## barium ruthenium silicide BaRu₂Si₂ (I4/mmm, no. 139)
DFT-PBE results
heat of formation: -0.6 eV per atom

## B1 LaSb
DFT-r2SCAN results
heat of formation: -1.5 eV per atom
experiment: formation enthalpy -70.8 kcal/mol (NaCl type)

## Ca₂SbBr (I4₁/amd, no. 141)
DFT-r2SCAN results
heat of formation: -1.6 eV per atom

## Th-Ir compound Th₂Ir (P6/mmm, no. 191)
r2SCAN+rVV10 results
heat of formation: -0.5 eV per atom

## Pr-Pd-Ga compound PrPd₂Ga (Pnma, no. 62)
DFT-r2SCAN results
heat of formation: -0.9 eV per atom

## Zr2Te2BrCl (Pmn21)
r2SCAN+rVV10 results
heat of formation: -1.4 eV per atom

## fluorite-type UN₂, spin-restricted
r2SCAN+rVV10 results
heat of formation: -1.6 eV per atom

## ruthenium antimonide RuSb (Pnma, no. 62)
DFT-r2SCAN results
heat of formation: -0.1 eV per atom

## A15 Nb3Al (Pm-3n)
DFT-PBE results
heat of formation: -0.2 eV per atom
experiment: formation enthalpy -77 kJ/mol (powder, 298 K, Knudsen effusion vapour pressure)

## CuSr₂O₂Cl (R3̄m, no. 166)
r2SCAN+rVV10 results
heat of formation: -2.4 eV per atom

## Lu-Rh compound LuRh (Pm3̄m, no. 221)
r2SCAN+rVV10 results
heat of formation: -1.0 eV per atom

## monazite-type BiPO4 (P21/c)
r2SCAN+rVV10 results
heat of formation: -2.2 eV per atom
experiment: formation enthalpy -1173 kJ/mol (monoclinic)

## thallium samarium indium selenide Tl₈Sm₇InSe₁₆ (C2/m, no. 12)
r2SCAN+rVV10 results
heat of formation: -1.5 eV per atom

## Nb-Rh compound NbRh₄ (I4/m, no. 87)
DFT-PBE results
heat of formation: -0.3 eV per atom

## Na3NO4 (R3c)
DFT-PBEsol results
heat of formation: -1.1 eV per atom

## tantalum rhodium antimonide TaRhSb (Pnma, no. 62)
DFT-PBEsol results
heat of formation: -0.2 eV per atom

## NbNa₃I₂F₆ (P3̄, no. 147)
r2SCAN+rVV10 results
heat of formation: -2.7 eV per atom

## Ca-Y-Pd compound CaY₂Pd (Pnma, no. 62)
DFT-r2SCAN results
heat of formation: -0.4 eV per atom

## Ta2N3 (P-4m2)
DFT (LDA) results
heat of formation: -1.5 eV per atom

## Ru₂ThGeP (I4mm, no. 107)
DFT-r2SCAN results
heat of formation: -0.9 eV per atom

## beta-SO3 (P21/c)
DFT-r2SCAN results
heat of formation: -1.1 eV per atom
experiment: formation enthalpy -454.51 kJ/mol (beta)

## ScPo (P6₃/mmc, no. 194)
r2SCAN+rVV10 results
heat of formation: -1.0 eV per atom

## lithium lutetium iodide Li₃LuI₆ (C2, no. 5)
r2SCAN+rVV10 results
heat of formation: -1.4 eV per atom

## Ag8Cr3O13 (P-4)
r2SCAN+U results
heat of formation: -0.9 eV per atom